Calculated properties

CGeN8Si4 [#160]
functional: DFT (LDA)
mean atomic volume: 8.3 Å³/atom

zirconium diantimonide (ZrSb2) [#70]
functional: DFT-PBE
a: 5.627 angstrom
lattice parameter b: 9.392 angstrom
unit-cell parameter c: 10.68 angstrom
mass per unit volume: 7.880 g/cm³
avg. NN distance rNN: 3.103 angstrom
shortest Sb nearest-neighbour distance: 3.103 angstrom

HfZrW2Mo2 [Imm2]
functional: vdW-DF-C09
E_f: -0.13 eV/atom

AlGa5P6 [#8], (001)-plane biaxial strain: +2%
functional: DFT-PBE
CBM effective mass: 0.17 mₑ

Co2MnNi2Ru5 [#123], same cell size and shape as Fe5Co2MnNi2
functional: DFT-PBEsol
avg. NN distance rNN: 2.413 angstrom
⟨dNN⟩ (Ru site, 14-fold coordination): 2.585 angstrom

NaMn2TlF7 [Imm2]
functional: DFT-r2SCAN
max. atomic spin moment ms: 4.490 μB

CuHfN2 [#156], -4.5% uniaxial strain parallel to [0001]
functional: DFT (LDA)
remark: doubtful
applied uniaxial stress (σ > 0 for tension): -13.88 GPa

CuCaP [P-62m]
functional: WC
theoretical electronic band gap: 0.00 eV
expt.: CuCaP (hexagonal, planar Cu-P sheets, P63/mmc): optical gap 2.5 eV (film, optical transmission and reflection)

Ba2HfRuO6 [Fm-3m]
functional: DFT-PBEsol
mean atomic volume: 13.3 Å³/atom

BaHf2O6Sn [#123]
functional: DFT-PBE
E_f: -2.92 eV/atom

O8SiTi3 [#5]
functional: DFT-PBEsol
remark: doubtful
CBM effective mass: 1.44 mₑ

Y2CoAsO7 [Imma]
functional: PBE+U
mean atomic volume: 11.6 Å³/atom

Mo3N4Ti [#10]
functional: SevenNet-l3i5 (machine-learned potential)
G_Hill: 118.6 GPa
Young's modulus (Voigt–Reuss–Hill average): 315.4 GPa
polycrystalline Poisson's ratio ν (Hill average): 0.330
vL (polycrystal): 7.609 km s⁻¹
transverse wave speed cT in a polycrystalline solid: 3.836 km s⁻¹
ΘD (elastic): 592.7 K

HfMoN3Ti [#156]
functional: DFT-PBEsol
E_f: -1.39 eV/atom

AlCCrTi [#156], external pressure of 6 GPa
functional: SevenNet-l3i5 (machine-learned potential)
mean atomic volume: 12.0 Å³/atom

ordered Sc0.6Ga0.4N [#12]
functional: DFT-r2SCAN
CBM effective mass: 0.50 mₑ